hexagonal lanthanum sesquioxide, arsenic incorporated on the oxygen sublattice (As_O) (6-fold site), 1/18 substitution; PBE; substitution energy E_sub 5.7 eV
trigonal manganese monotelluride in #164, neutral interstitial tellurium (Teᵢ), 36-atom cell, Mn-rich growth conditions; PBEsol; energy of formation 3.1 eV
orthorhombic Au₂PbP₂(110) surface in #63, 12.7 Å thick; r2SCAN (remark: doubtful); average DOS within approximately ±0.2 eV of the Fermi level 0.288 states/eV per atom
rhombohedral CdSnTe₃ in #160; PBEsol; average DOS within approximately ±0.2 eV of the Fermi level 0.574 states/eV per atom
tetragonal Zn₄SSeTe₂ in #111, neutral tellurium-on-sulfur antisite defect (Te_S), 32-atom simulation cell, with respect to the elemental phases; MACE-MPA-0 (machine-learned potential); energy of formation 0.4 eV
gallium monoarsenide(110) surface, 4.1 Å thick; rSCAN; E_vac − E_CBM 3.8 eV; vs expt.: electron affinity = 4.07 eV (single crystal, (110) face, photoelectric threshold minus gap)
trigonal Zr₂Sn₂S₇Se in #156; PBE (remark: doubtful); mean electronic dielectric constant ε_∞ 9.501; n_avg (long-wavelength limit, mean over directions) 3.082
willemite-II Si3N4 in I-43d; HSE03; theoretical maximum gap around the Fermi energy 5.260 eV; theoretical HOMO-LUMO energy gap ΔE_HL 5.260 eV; vs expt.: Si3N4 (amorphous): band gap = 5.0 eV (stoichiometric)
orthorhombic TiTaW₂(010) surface in #35, 4.6 Å thick; PBE; theoretical E_g 0.0 eV
In3GaSe3S in P3m1, Hg substituting for Ga, under -1.6% of biaxial strain in the (0001) plane (on the ordered crystal's own axes), 1 in 4; PBE+D3(BJ); lattice parameter along the a axis 3.863 Å; cell length c 16.30 Å; average of the 4 shortest interatomic distances from the doping site 2.687 Å; change in average atomic volume -1.154 %
rock-salt ScAs in Fm-3m, neutral Sc vacancy, 32-atom cell, As-rich; PBEsol; energy of formation 2.6 eV
trigonal TaHf₅CN₅ in #156, tungsten incorporated on the tantalum sublattice (W_Ta), 1/4 substitution; PBEsol (remark: doubtful: the cells may differ in a second way, such as a distortion that only some of them made, so their differences needn't come from the stated change); average DOS within approximately ±0.4 eV of the Fermi level 0.254 states/eV per atom
CdCl2-type CoCl2 in R-3m, sheet, 1 layer; LDA; largest atomic spin magnetic moment 2.452 μ_B
monoclinic InGa₄P₃As₂(010) surface in #8, 4.0 Å thick; LDA (remark: doubtful: it includes the strain energy of another functional's geometry); surface energy per unit area 0.7 J/m^2
cubic PtBiTe(001) surface in #198, 6.8 Å thick; PBE; valence band maximum below the vacuum level 4.5 eV
orthorhombic Pb₃Sn₂Se₂Te₃ in #44; PET-OMat-S (machine-learned potential); volume per atom 32 Å3/atom
orthorhombic hafnium(IV) oxide in #29, neutral hafnium-site vacancy (V_Hf), 24-atom cell, O-rich growth conditions; PBE; energy of formation 5.5 eV
wurtzite-derived beta-copper(I) gallium oxide; PBEsol; lattice parameter along the a axis 5.338 Å; lattice parameter b 6.444 Å; cell length c 5.424 Å; density 5.884 g/cm³; mean nearest-neighbor separation 1.877 Å; min. internuclear distance 1.855 Å; vs expt.: a = 5.46, b = 6.61, c = 5.274 Å (293 K, synchrotron powder X-ray diffraction, on the paper's own axes); CuGaO2 (R-3m): density = 6.034 g/cm³ (X-ray)
WZ aluminium arsenide(101̄0) surface, 10.5 Å thick; revPBE; valence band maximum below the vacuum level 5.1 eV; vs expt.: AlAs (F-43m): ionisation energy = 6 eV
orthorhombic nickel monogermanide(100) surface in #62, 10.5 Å thick; PBE (remark: doubtful: it includes the strain energy of another functional's geometry); surface energy per unit area 1.6 J/m^2
trigonal Si₂GeSn(112̄0) surface in #156, H-capped slab of thickness 4.1 Å; PBE; E_vac − E_CBM 3.1 eV
monoclinic TaNbP₂(010) surface in #7, 9.4 Å thick; MACE-MPA-0+D3(BJ) (machine-learned potential); surface energy per unit area 2.8 J/m^2
MgO in F-43m, neutral H interstitial, 32-atom cell, O-rich; PBE (remark: doubtful); energy of formation 2.5 eV
rhombohedral tetraindium tritelluride in #166, lead incorporated on the indium sublattice (Pb_In) (next to 6 Te), 1/16 substitution; LDA; substitution energy E_sub 0.0 eV